| Crystal | Space group | Case | Method | Remark | Result | lab value |
|---|---|---|---|---|---|---|
| hcp Cd | - | - | r²SCAN | - | wavenumber of the lowest-lying optical phonon at the Brillouin zone centre (negative if imaginary) 35.40 cm^-1 | - |
| PdAu₂ | C2/m | uniaxial strain ∥ [010]: -3.6% | r²SCAN | - | calculated E_gap 0.00 eV | - |
| Sr₂NbN₃ | C2/c | (001) biaxial strain, ε = +1% | HSE | - | atomic volume 17.9 Å³/atom | - |
| ScPt2Cd | P4/mmm | at 5 GPa | SCAN | - | DOS near EF (about ±0.2 eV) 0.245 states/eV per atom; Fermi-surface average of vF 8.599 10⁵ m/s | - |
| IrPb | Cmcm | - | r²SCAN | - | density 15.71 g/cm³; mean nearest-neighbor separation 2.782 Å; unit-cell parameter a 4.147 Å; length of lattice vector b 7.189 Å; c 5.663 Å; Pb-site bond length averaged over the 8 nearest neighbours 3.014 Å | - |
| Co7Au | Fm-3m | on the lattice of Co7Cu | r²SCAN | - | magnetization M 1.59 Bohr magnetons per atom | - |
| 8H-SiC | P63mc | +5.4% shear strain between [11-20] and [1-100] | G0W0+BSE | - | reflectivity at 589 nm 21.19 %; refractive index at 589 nm 2.706 | unstrained SiC (6H, P63mc): refractive index 2.58 |
| PbMg₇S₆Se₂ | P3m1 | - | GGA-PBEsol | without LO-TO splitting | highest phonon wavenumber at q = 0 (without LO–TO splitting) 390 cm^-1 | - |
| AgGaSTe | Ima2 | under 4.5 GPa pressure | LAK | - | hole eff. mass (directional harmonic avg.) 0.744 mₑ | - |
| MnCoPd₂ | C2/m | - | PET-OMat-S (machine-learned potential) | - | compression modulus 139 GPa | - |
| InAlB₂N₄ | P3m1 | - | MACE-MPA-0 (machine-learned potential) | - | ΔHf -0.44 eV atom⁻¹ | - |
| Bi2Te3-type In₂Te₃ | - | under 1 GPa pressure | LDA | - | atomic volume 28.6 Å³/atom | In2Te3 (F-43m) at ambient pressure: volume 35.18 Å³/atom (diffraction) |
| Ta2HfSiC4 | P3m1 | - | GGA-PBEsol | - | ΔHf -0.02 eV atom⁻¹ | - |
| Cu2MoCl6 | R-3 | -0.75% biaxial strain in the (0001) plane | LDA | - | DOS near EF (about ±0.2 eV) 0.470 states/eV per atom; DOS spin polarization near EF 99.98 %; maximum local spin moment 1.635 Bohr magnetons | - |
| Pb₆S₂SeTe₃ | C2/m | - | GGA-PBEsol | doubtful | hole eff. mass (directional harmonic avg.) 0.106 mₑ | - |
| Y₂Hf₂Ir₃ | R3̄m | - | SevenNet-0 (machine-learned potential) | doubtful: it relaxed to a cell whose proportions differ from the given one's by over 8% | compression modulus 79 GPa | - |